{"compound": "Li2YGa", "space_group": "Fm-3m", "method": "GGA-PBE", "formation energy [eV per atom]": -0.3}
{"compound": "Co4 Cs3 O8", "space_group": "#8", "method": "r2SCAN+U", "largest atomic moment [μB]": 2.89, "magnetisation [T]": 0.04, "lead of parallel spins over the best other order [meV per magnetic atom]": -262}
{"compound": "Be3 N9 Ta2 Ti5", "space_group": "#160", "method": "r2SCAN meta-GGA", "density [g/cm³]": 7.29, "energy above competing phases [meV/atom]": 40, "cohesive energy [eV/atom]": 6.53, "states at Fermi level [per eV per atom]": 0.30}
{"compound": "silver indium telluride", "space_group": "#33", "experimental value": "AgInTe2 (I-42d): volume 33.02 Å³/atom (diffraction)", "method": "r2SCAN+rVV10", "volume [Å³ per atom]": 33}
{"compound": "Ca2 O6 Sn1 Zr1", "space_group": "#14", "method": "GGA-PBE", "formation energy [eV per atom]": -2.8}
{"compound": "B1 Hf1 Ir3", "space_group": "#221", "method": "GGA-PBE", "density [g/cm³]": 17.63, "energy above competing phases [meV/atom]": 187, "cohesive energy [eV/atom]": 7.52, "states at Fermi level [per eV per atom]": 0.07}
{"compound": "Cu1 F4 Fe2 O2", "space_group": "#14", "method": "r2SCAN+rVV10", "density [g/cm³]": 4.79, "cohesive energy [eV/atom]": 4.63}
{"compound": "WMoF6", "space_group": "P4/mmm", "method": "r2SCAN+U", "magnetic moment [μB per atom]": 0.0}
{"compound": "FeNbTe2", "space_group": "Pmna", "experimental value": "volume 22.38 Å³/atom (diffraction)", "method": "r2SCAN+rVV10", "volume [Å³ per atom]": 24}
{"compound": "α-lead orthovanadate", "method": "r2SCAN meta-GGA", "density [g/cm³]": 7.11, "cohesive energy [eV/atom]": 5.19}
{"compound": "La2 Li1 Ni1 O6", "space_group": "#148", "method": "GGA-PBEsol", "formation energy [eV per atom]": -2.3}
{"compound": "In2 Li1 Mg2 Pt1", "space_group": "#22", "method": "GGA-PBE", "volume [Å³ per atom]": 20}
{"compound": "cyclooctasulfur monoxide", "space_group": "#2", "method": "r2SCAN+D4", "computed band gap [eV]": 2.2}
{"compound": "Li2 Sn1 Zn1", "space_group": "#225", "method": "the RPA on formation and cohesion (on PBEsol's orbitals)", "remark": "from white Sn", "formation energy by the RPA [eV per atom]": -0.28}
{"compound": "F1 Mn1 O3 Ta1", "space_group": "#76", "method": "r2SCAN+U", "magnetic moment [μB per atom]": 0.0}
{"compound": "Bi2 Se2 Te1", "space_group": "#62", "experimental value": "Bi2 Se2 Te1 (alloy, R-3m): band gap 0.25 eV (ARPES at 10-80 K)", "method": "HSE06 hybrid DFT", "computed least direct gap [eV]": 1.41}